Cl2 Co1, sheet, ε$_{biax}$ = +2.4% in plane | PBE (remark: without LO-TO splitting) | highest phonon wavenumber at q = 0 (without LO–TO splitting): 229 1/cm
GeS [R3m], -1% biaxial strain in the (0001) plane | rev-vdW-DF2 | V/N: 20.3 Å3/atom; vs expt.: unstrained GeS (Pnma): volume = 20.48 Å³/atom (diffraction)
betaII-Li$_3$VO$_4$, ε$_{biax}$ = +1.5% in the (001) plane | PET-OMat-S+D3(BJ) (machine-learned potential) | V/N: 10.6 Å3/atom; vs expt.: unstrained Li3VO4 (Pmn21): volume = 10.65 Å³/atom (diffraction)
FeCoPtNi [Pmmm], +1% uniaxial strain along [010] | PBEsol | magnetic moment per atom: 1.38 μB/atom; vs expt.: unstrained Fe0.25Co0.25Ni0.25Pt0.25 (alloy, Fm-3m): saturation moment per atom = 1.456 μB (50 K, isothermal magnetization curve)
Fe6 Ga6 Hf1 [Immm], ε$_{biax}$ = -1.5% in the (001) plane | LAK | calculated energy gap: 0.00 eV
Re2 S1 Se7 W2 [Pm], +3.6% strain applied along the [100] axis | r2SCAN+D3(BJ) | cell parameter a: 5.925 Å | lattice parameter b: 3.210 Å | unit cell dimension c: 12.91 Å | volumetric mass density: 8.959 g/cm^3 | average nearest-neighbor distance: 2.480 Å | shortest S–neighbor distance in the first coordination shell: 2.371 Å
As1 In8 N7 [R3] | PET-OMat-S (machine-learned potential) | bulk modulus K: 98 GPa
CuMnV2O6 [R3] | PBE+U | E$_f$: -2.06 eV atom⁻¹
Cu2PbO2 [C2/c] | SCAN | calculated energy gap: 0.82 eV; vs expt.: band gap = 1.7 eV (powder, optical measurement)
L12 FePt$_3$ [Pm-3m] | PBEsol (remark: not the ground state) | DOS within ~0.2 eV of E$_F$: 1.104 states/eV per atom | average v$_F$: 3.141 10⁵ m/s | electron spin polarization in an energy window around E$_F$: -36.29 % | max. atomic spin moment m$_s$: 3.274 Bohr magnetons; vs expt.: ordered moment = 3.3 μB (Cu3Au type, for Fe, 0 K, saturation moment)
O1 Zn1, -1.6% strain applied along the [1-100] axis | MACE-MPA-0 (machine-learned potential) (remark: without LO-TO splitting) | highest phonon wavenumber at q = 0 (without LO–TO splitting): 508 1/cm; vs expt.: unstrained O1 Zn1 (P63mc): highest zone-centre phonon = 551.7 cm⁻¹ (single crystal, 10 K, inelastic neutron scattering)
Hf1 O4 Zr1 [I4$_1$/a], -2.4% strain applied along the [001] axis | PBEsol | cell parameter a: 5.062 Å | unit cell dimension c: 10.06 Å | volumetric mass density: 8.598 g/cm^3 | average nearest-neighbor distance: 2.071 Å | shortest Zr–neighbor distance in the first coordination shell: 2.087 Å | distance from zirconium to the furthest atom in its first coordination sphere: 2.087 Å